compound; symmetry; system; functional; remark; average volume per atom [Å³/atom]; observed
CuPbO2; Cmmm; -; N12; -; 14; -
Cd3V; Pm-3m; uniaxial [110] strain of -1%; BEEF-vdW; not the ground state; 21; -
WS2; P-6m2; at 1 GPa; GFN1-xTB (tight binding); doubtful: it relaxed to a cell whose proportions differ from the given one's by over 8%; 17; WS2 (R3m) at ambient pressure: volume 17.74 Å³/atom (diffraction)
SnInCu2; Pmmn; initial structure: P21/m; r²SCAN; -; 18; -
SiSe2; I4/mcm; -; r2SCAN+D3(BJ); -; 30; SiSe2 (Ibam): volume 28.25 Å³/atom (diffraction)
RhScH6; R-3m; -; BLYP; -; 8; -
GaAu2Cd; P63/mmc; -; SevenNet-l3i5 (machine-learned potential); -; 20; -
Zr5HfO6; P-62m; -; HSE; -; 13; -